First-principles data

* BiMoN3 (Ama2), -2% uniaxial strain along [100]: DFT-HSE06 computed Eg (direct) 2.067 eV, E_strain 4.313 meV atom⁻¹, uniaxial normal stress (compression negative) -4.265 GPa
* Ge1 La1 N2 O2 Y1 (P3m1): LAK computed Eg (direct) 2.053 eV
* Mg2AlTaO6 (R3): r2SCAN+rVV10 computed Eg (direct) 5.136 eV
* C₂₀H₁₂F₂N₄O₄ (C2/c): RS-DDH computed Eg (direct) 3.678 eV
* Ag1 As1 Na2 S4 (Pmn2₁), at the lattice parameters of AgCu₂AsS₄: DFT-HSE06 computed Eg (direct) 2.151 eV
* carbon dioxide phase III, under 8 GPa pressure: HSE06+D3 computed Eg (direct) 9.244 eV, hole effective mass mh* harmonically averaged over directions 1.909 m_0
* lead carbonate (R32): DFT-HSE06 computed Eg (direct) 5.064 eV; vs measured: PbCO3 (Pnma): band gap = 4.4 eV
* P1 S1 (P3̄m1): rVV10 computed Eg (direct) 0.220 eV
* As2 Bi1 K4 Mg4 Sb1 (I4mm): DFT-HSE06 computed Eg (direct) 1.463 eV
* SrHfO3 (P63mc), at 15 GPa: DFT-HSE06 computed Eg (direct) 3.996 eV; vs measured: SrHfO3 (Pnma): band gap = 6.1 eV (film, spectroscopic ellipsometry)
* B5 Ga1 N4 P2 (P6̄m2): DFT-HSE06 computed Eg (direct) 1.555 eV
* As1 Ir2 S2 Sb1 (P2₁): DFT-HSE06 computed Eg (direct) 2.380 eV, hole effective mass mh* harmonically averaged over directions 0.436 m_0